## C2SiW [P6_3mc]
PET-MAD-S 1.6 (machine-learned potential) results
V/N: 11.4 A^3/atom

## Fe2PdPt [Pmmm]
SevenNet-0 (machine-learned potential) results
V/N: 13.8 A^3/atom

## CNZr2 [P-3m1], 1 + 1 superlattice
TPSS results
V/N: 12.6 A^3/atom

## Cd2O8SSe [C2/m], 2 + 2 superlattice
DFT (PBE) results
V/N: 14.5 A^3/atom

## Co3Fe [Pmm2]
DFT (PBE) results
V/N: 11.1 A^3/atom

## NbO8TaY2 [P-4m2], 1 + 1 superlattice
MACE-MPA-0 (machine-learned potential) results
V/N: 15.3 A^3/atom

## HgAlGaS4 [I-4], 1 + 1 superlattice
DFT (PBEsol) results
V/N: 22.1 A^3/atom

## Bi2Ni3Sn2 [Cm]
PET-OMat-S (machine-learned potential) results
V/N: 19.7 A^3/atom

## SeTeZn2 [P3m1]
PBE+D3 results
V/N: 25.9 A^3/atom

## Br2ClCsSn [P4/mmm]
PET-OMat-S (machine-learned potential) results
V/N: 39.3 A^3/atom

## GeSi [I-4m2], 3 + 3 superlattice
PET-OMat-S (machine-learned potential) results
V/N: 22.0 A^3/atom

## Pd2GeSi [Pmc21]
DFT (PBE) results
V/N: 15.8 A^3/atom

## Sr4As2O [I4/mmm]
r2SCAN meta-GGA results
V/N: 27.6 A^3/atom

## Hg2TeSe [P3m1], 1 + 1 superlattice
PBE+D3 results
remark: doubtful
V/N: 32.3 A^3/atom

## LiMg [P-3m1], 2 + 2 superlattice
LAK results
V/N: 21.5 A^3/atom

## S3SeW2 [P3m1]
SevenNet-l3i5+D3(BJ) (machine-learned potential) results
V/N: 18.0 A^3/atom

## CuFe2NiPt4 [Pmma], 2 + 2 superlattice
DFT (PBE) results
V/N: 13.9 A^3/atom

## WZ AlAs
SevenNet-0+D3(BJ) (machine-learned potential) results
V/N: 22.8 A^3/atom
experimental value: AlAs (F-43m): volume = 22.67 Å³/atom (diffraction)

## marcasite FeS2 [Pnnm]
DFT (PBEsol) results
V/N: 13.0 A^3/atom
experimental value: volume = 13.61 Å³/atom (diffraction)

## GeO8Si2Sn [P-4m2], 2 + 2 superlattice
SevenNet-l3i5 (machine-learned potential) results
V/N: 20.9 A^3/atom

## Sn2S3Se [P3m1]
optB88-vdW results
V/N: 24.6 A^3/atom

## HfO8SnTiZr [P2], 1 + 1 superlattice
DFT (PBEsol) results
V/N: 13.3 A^3/atom

## AlInPSb [Pmm2]
PET-OMat-S (machine-learned potential) results
V/N: 28.0 A^3/atom

## RuRhCoNi [Pc], 2 + 2 superlattice
DFT (PBEsol) results
V/N: 12.1 A^3/atom